DFT results

[r2SCAN+rVV10] K2SnSe3 (space group P-1, triclinic): net magnetic moment μ = 0.0 μB/atom
[DFT (r2SCAN)] ScBeB(10-12) (space group P63/mmc, hexagonal): WF = 3.8 eV
[DFT-PBEsol] Pb2TiVO6 (space group I4mm): ΔH_f = -2.1 eV per atom
[PBEsol+DMFT at 600 K] Ba3BiMnF5 (space group P4/nmm, tetragonal), double counting: following, kelvin: 600: magnetic-ion character at the poorer band edge in DMFT, set to 0 if gapless or if a wide band determines the gap = 12 %
[r2SCAN+U fit to orders, mean field] BaCo2(PO4)2 (space group P-3, trigonal): MFA antiferromagnetic transition temperature T_N by energy-mapping analysis = 6 K
[r2SCAN+U] wolframite-type NiMoO4 (space group P2/c): maximum atomic magnetic moment μ_max = 1.69 μB, magnetic polarization J = 0.00 T, energy advantage of parallel spin alignment over the best alternative arrangement = -10 meV per magnetic atom; vs experiment: NiMoO4 (C2/m): ordered moment = 1.62 μB (for Ni, 1.5 K, neutron powder diffraction)
[DFT (r2SCAN)] Ra2Sn (space group Pnma, orthorhombic): net magnetic moment μ = 0.0 μB/atom
[r2SCAN+rVV10] Fe2CrO4F2 (space group P42/mnm, tetragonal) (remark: the magnetic order is undecided): maximum atomic magnetic moment μ_max = 3.58 μB, magnetic polarization J = 0.00 T, Fermi-level spin polarization magnitude = 0.0 %, energy advantage of parallel spin alignment over the best alternative arrangement = -170 meV per magnetic atom
[r2SCAN0] Cs2SiF6 (space group Fm-3m, cubic): calculated band gap = 10.7 eV
[HSE06+D3] SrBiSe2F (space group P4/nmm): calculated minimum direct band gap = 0.91 eV, mass density = 6.55 g/cc, formation energy with respect to competing phases = 11 meV atom⁻¹
[r2SCAN+rVV10] RaGeF4 (space group Aem2, orthorhombic): net magnetic moment μ = 0.0 μB/atom
[hybrid DFT (HSE06)] Ba2ZrSnO6 (space group Fm-3m, cubic): ΔH_f = -2.9 eV per atom
[r2SCAN+rVV10] Se11Br2 (space group C2, monoclinic): net magnetic moment μ = 0.0 μB/atom
[r2SCAN+U] Li3V5O8 (space group P2/m, monoclinic): maximum atomic magnetic moment μ_max = 2.09 μB, magnetic polarization J = 0.16 T, energy advantage of parallel spin alignment over the best alternative arrangement = -132 meV per magnetic atom
[DFT-PBE] NaLi2As (space group P63/mmc, hexagonal): net magnetic moment μ = 0.0 μB/atom
[r2SCAN+rVV10] Cu3Mn2O4F2 (space group C2/m): mass density = 5.36 g/cc, formation energy with respect to competing phases = 187 meV atom⁻¹, cohesion energy = 4.42 eV per atom, density of states at the Fermi energy = 0.19 per eV per atom
[r2SCAN+rVV10] chalcopyrite-type CuFeSe2: calculated minimum direct band gap = 0.63 eV
[r2SCAN+U] Ba3Ni2O4(PO4)2 (space group C2/m, monoclinic): volume = 14 Å³ per atom
[DFT-PBE] BPO4 (space group C2221, orthorhombic): ΔH_f = -2.3 eV per atom
[DFT (r2SCAN)] Ti5MoSb2 (space group P-4m2, tetragonal): net magnetic moment μ = 0.5 μB/atom
[DFT-PBE] LaPd5 (space group P6/mmm, hexagonal): mass density = 9.84 g/cc, formation energy with respect to competing phases = -34 meV atom⁻¹, cohesion energy = 4.37 eV per atom, density of states at the Fermi energy = 1.05 per eV per atom
[r2SCAN+rVV10] KNi2Co2Se4 (space group I-4m2): net magnetic moment μ = 0.0 μB/atom
[DFT (r2SCAN)] Ra2YAuO6 (space group Fm-3m): calculated minimum direct band gap = 1.96 eV
[DFT-PBE] DyAu4In (space group F-43m, cubic) (remark: 4f moments left out): net magnetic moment μ = 0.0 μB/atom
[DFT-PBE] BaZrCl6 (space group R-3, rhombohedral): volume = 33 Å³ per atom
[r2SCAN+U] Ni2Fe2O5 (space group C2/m, monoclinic): ΔH_f = -1.5 eV per atom
[DFT (r2SCAN)] U2Cr (space group P6/mmm, hexagonal): volume = 17 Å³ per atom
[DFT (r2SCAN)] Zr3Ta5V16 (space group P3m1, trigonal): volume = 15 Å³ per atom
[r2SCAN+rVV10] KH4Cl5 (space group P4/nbm, tetragonal): net magnetic moment μ = 0.0 μB/atom
[r2SCAN+D4] BiF5 (space group C2221, orthorhombic): net magnetic moment μ = 0.0 μB/atom
[r2SCAN+rVV10] Y3SnBr5 (space group C2/m, monoclinic): weight loss as bromine in the first decomposition step = 6.8 %
[DFT (r2SCAN)] Sr2PI (space group R-3m, rhombohedral): ε_∞ (r2SCAN) = 5.15